According to r2SCAN+rVV10, substitutional Ge on the In site (Ge_In) in Ir5In2Sn5 (space group No. 107) (1 out of 6) (remark: doubtful: the average over energy may be far from the value at the Fermi level itself, and can even change the other way) has a density of states within about 0.4 eV of the Fermi energy of 0.376 states/eV per atom.

At the WC level, the (10-10) surface of Sc3Pt2 (space group No. 164) (15.7 Å thick film) (remark: doubtful: it includes the strain energy of another functional's geometry) shows a surface energy of 1.8 J/m².

According to revPBE0, 2H-MoTe2 (space group No. 194) has a theoretical largest gap near EF of 1.861 eV and a theoretical highest occupied to lowest unoccupied eigenvalue gap of 1.861 eV. Measurements on it find a band gap of 1.0 eV (2H).

At the HSE level, V5W3Pd4 (space group No. 107) shows an atomic volume of 14 Å3/atom.